{"compound": "Ti₂GaSeS₂", "space_group": "C2", "method": "GGA-PBEsol", "mean atomic volume [Å³/atom]": 16.2}
{"compound": "rock-salt CdO", "system": "+1.6% uniaxial deformation along [110]", "experimental value": "unstrained CdO (Fm-3m): volume = 12.94 Å³/atom (diffraction)", "method": "GGA-PBEsol", "mean atomic volume [Å³/atom]": 13.2}
{"compound": "MgZn2O3", "space_group": "Cm", "system": "Cm order with 39% unlike pairs", "method": "MACE-MPA-0 (machine-learned potential)", "mean atomic volume [Å³/atom]": 12.3}
{"compound": "Li₂RhIn", "space_group": "F4̄3m", "method": "PW91", "mean atomic volume [Å³/atom]": 15.8}
{"compound": "β-CdH₂O₂", "system": "+4.5% uniaxial deformation along [112̄0]", "experimental value": "unstrained CdH2O2 (Cm): volume = 9.85 Å³/atom (diffraction)", "method": "r²SCAN+rVV10", "mean atomic volume [Å³/atom]": 9.9}
{"compound": "FeCoAl2As2", "space_group": "R-3m", "method": "MACE-MPA-0 (machine-learned potential)", "mean atomic volume [Å³/atom]": 15.1}
{"compound": "cubic perovskite LiSrH₃", "method": "PET-OMat-S (machine-learned potential)", "mean atomic volume [Å³/atom]": 11.0}
{"compound": "Rb₂CrO₃", "space_group": "Cmce", "method": "PBE+U", "mean atomic volume [Å³/atom]": 20.1}
{"compound": "ordered InSb₀.₂₅As₀.₇₅", "space_group": "Pmm2", "method": "LDA", "mean atomic volume [Å³/atom]": 28.7}
{"compound": "Ca2LaRuO6", "space_group": "R-3", "method": "SevenNet-l3i5 (machine-learned potential)", "mean atomic volume [Å³/atom]": 14.4}
{"compound": "marcasite FeS₂", "system": "+1% equibiaxial strain in (001)", "experimental value": "unstrained FeS2 (Pnnm): volume = 13.61 Å³/atom (diffraction)", "method": "GGA-PBE", "mean atomic volume [Å³/atom]": 13.8}
{"compound": "ordered Mg₀.₅Hg₀.₅S", "space_group": "R3m", "method": "r²SCAN", "mean atomic volume [Å³/atom]": 24.3}
{"compound": "Zr3Ge3N8", "space_group": "Imm2", "system": "-1% uniaxial strain along [001]", "method": "MACE-MPA-0 (machine-learned potential)", "mean atomic volume [Å³/atom]": 12.4}
{"compound": "ordered Hg₀.₅Cd₀.₅Se", "space_group": "P3m1", "method": "PET-OMAD-S+D3(BJ) (machine-learned potential)", "mean atomic volume [Å³/atom]": 27.6}
{"compound": "ordered In₀.₈Ga₀.₂Sb", "space_group": "Cm", "system": "+2.4% equibiaxial strain in (001)", "method": "GGA-PBE", "mean atomic volume [Å³/atom]": 36.1}
{"compound": "Ge4WSnO8", "space_group": "P2/m", "method": "MACE-MPA-0 (machine-learned potential)", "remark": "doubtful: it relaxed to a cell whose proportions differ from the given one's by over 8%", "mean atomic volume [Å³/atom]": 15.5}
{"compound": "AlMoCo6", "space_group": "P-6m2", "method": "EAM (force field)", "mean atomic volume [Å³/atom]": 12.3}
{"compound": "MgVPCl", "space_group": "P4/mmm", "system": "-0.75% equibiaxial strain in (001)", "method": "GGA-PBE", "mean atomic volume [Å³/atom]": 17.5}
{"compound": "As₂S₃", "space_group": "C2/m", "experimental value": "As2S3 (P21/c): volume = 23.38 Å³/atom (diffraction)", "method": "PET-OMat-S+D3(BJ) (machine-learned potential)", "mean atomic volume [Å³/atom]": 20.8}
{"compound": "CdZnSSe", "space_group": "P6̄m2", "method": "rev-vdW-DF2", "mean atomic volume [Å³/atom]": 26.4}
{"compound": "TiSiC₂", "space_group": "P6₃mc", "system": "-4.5% uniaxial deformation along [11̄00]", "method": "SevenNet-l3i5 (machine-learned potential)", "mean atomic volume [Å³/atom]": 11.7}
{"compound": "Ca₂ScNbO₆", "space_group": "P4/mmm", "method": "PET-OMAD-S (machine-learned potential)", "mean atomic volume [Å³/atom]": 12.7}
{"compound": "ordered InSe₀.₅S₀.₅", "space_group": "P2₁/m", "method": "MACE-MPA-0+D3(BJ) (machine-learned potential)", "mean atomic volume [Å³/atom]": 24.9}
{"compound": "galena (PbS)", "space_group": "Fm-3m", "experimental value": "volume = 25.91 Å³/atom (150 K, diffraction)", "method": "GGA-PBEsol", "mean atomic volume [Å³/atom]": 25.6}
{"compound": "AlNbRu₆", "space_group": "P4/mmm", "system": "+3.6% equibiaxial strain in (001)", "method": "GGA-PBEsol", "mean atomic volume [Å³/atom]": 14.2}
{"compound": "Pb₃SnSe₄", "space_group": "P4/mmm", "method": "PET-OMAD-S (machine-learned potential)", "mean atomic volume [Å³/atom]": 27.9}
{"compound": "TaGe", "space_group": "F4̄3m", "method": "GGA-PBE", "mean atomic volume [Å³/atom]": 25.1}
{"compound": "Pd2Ni2GeSi", "space_group": "P-6m2", "method": "PET-OMat-S (machine-learned potential)", "mean atomic volume [Å³/atom]": 13.3}
{"compound": "ordered Sn₁.₅Ge₀.₅C", "space_group": "P3m1", "system": "-2.4% equibiaxial strain in (0001)", "method": "GGA-PBEsol", "mean atomic volume [Å³/atom]": 19.0}
{"compound": "ZnSiN₂", "space_group": "R3m", "method": "PBE+D3", "mean atomic volume [Å³/atom]": 10.6}
{"compound": "SnGeSi₂O₈", "space_group": "Cmm2", "method": "SevenNet-l3i5 (machine-learned potential)", "mean atomic volume [Å³/atom]": 9.5}
{"compound": "ZrMoTe₄", "space_group": "P6̄m2", "method": "rev-vdW-DF2", "mean atomic volume [Å³/atom]": 27.8}